First-principles data

* WCo4Al3 (space group I4/mmm): SevenNet-l3i5 (machine-learned potential) elastic constant C44 90.27 GPa, Poisson's ratio (Hill average) 0.413, longitudinal speed of sound in a polycrystal 5.482 km/s, transverse speed of sound in a polycrystal 2.112 km/s, elastic Debye temperature 307.6 K
* tetragonal AgCuIn2S4 (space group No. 121), +1.12% shear strain between [001] and [110]: DFT (r2SCAN) onset of strong absorption (10 per μm) 1.959 eV, reflectance at 589 nm 24.36 %, refractive index at 589 nm 2.802, extinction coefficient at 589 nm 0.602, refractive index at 193 nm 2.316, extinction coefficient at 193 nm 1.665
* Ba2ScBiTi2O9 (space group Cmmm): DFT-PBEsol theoretical band gap 2.2 eV
* monoclinic Li3AuZn (space group No. 15): hybrid DFT (HSE06) theoretical band gap 0.0 eV
* rock-salt CoN: HSE12s magnetic moment 0.0 μB per atom
* cubic WIrNi4 (space group No. 216), -1.5% biaxial strain in the (001) plane: DFT-PBEsol volume 11 Å³ per atom
* tetragonal SrAgTeCl (space group No. 129): DFT-PBEsol hole mass (harmonic mean over directions) 0.464 m_e, shear modulus (Hill average) 7.98 GPa, Young's modulus (Hill average) 22.47 GPa, elastic constant C11 77.29 GPa, elastic constant C12 25.49 GPa
* tetragonal Sr2Ni3ZnGe4 (space group No. 115): DFT (r2SCAN) bulk modulus 90 GPa
* trigonal Na2O (space group No. 164): hybrid DFT (HSE06) volume 20 Å³ per atom; vs expt.: Na2O (Fm-3m): volume = 14.25 Å³/atom (diffraction)
* RbMg4PAs2 (space group P4/mmm): hybrid DFT (HSE06) (remark: without LO-TO splitting) highest zone-center phonon 328 cm⁻¹
* tetragonal YSc2InC (space group No. 123): DFT-PBEsol elastic constant C33 217.5 GPa, elastic constant C44 68.77 GPa, Poisson's ratio (Hill average) 0.183, longitudinal speed of sound in a polycrystal 6.280 km/s, transverse speed of sound in a polycrystal 3.913 km/s, elastic Debye temperature 473.8 K
* Cs4K2SbP (space group P-6m2): DFT-PBEsol (remark: doubtful: the gap is so narrow that the bands may be inverted) electron effective mass 0.16 electron masses
* monoclinic CoCu11 (space group No. 12), +4.5% biaxial strain in the (010) plane, other dimensions held: hybrid DFT (HSE06) magnetic moment 0.2 μB per atom
* SrFe2Se6 (space group P-31m): DFT (LDA) density of states within about 0.2 eV of the Fermi level 0.825 states/eV per atom, spin polarisation near the Fermi level 7.61 %, largest spin moment on one atom 0.832 μB
* K2MnCl4Br2 (space group I4/mmm): DFT (r2SCAN) magnetic moment 0.3 μB per atom
* trigonal Hf2CN4 (space group No. 164), +2% biaxial strain in the (0001) plane: GLLB-SC electron effective mass 0.94 electron masses
* triclinic C7H16F3NO3S (space group No. 2): r2SCAN+D3(BJ) (remark: doubtful: the cell isn't fully relaxed) volume 9 Å³ per atom; vs expt.: volume = 10.01 Å³/atom (173 K, diffraction)
* cubic CmO2 (space group No. 225), -0.5% biaxial strain in the (111) plane: DFT-PBEsol largest spin moment on one atom 6.038 μB, energy relative to the unstrained cell 0.487 meV/atom, mean in-plane stress, positive in tension -1.062 GPa
* Mn2Rh3As (space group P-3m1): PET-OMat-S (machine-learned potential) (remark: without LO-TO splitting) highest zone-center phonon 239 cm⁻¹
* ilmenite-type MgGeO3 (space group R-3), -1.5% uniaxial strain along [1-100], other dimensions held: optPBE-vdW electron effective mass 0.35 electron masses
* InYSe2 (space group Cmme), on the lattice of InYS2: hybrid DFT (HSE06) density of states within about 0.4 eV of the Fermi level 0.141 states/eV per atom
* orthorhombic MgRhCuZn (space group No. 47): DFT-PBEsol density of states within about 0.2 eV of the Fermi level 0.273 states/eV per atom, mean Fermi velocity 6.635 10⁵ m/s
* SnC2Si13 (space group P-42m): GFN1-xTB (tight binding) volume 19 Å³ per atom
* FeRu3Al12 (space group Amm2): DFT (r2SCAN) volume 17 Å³ per atom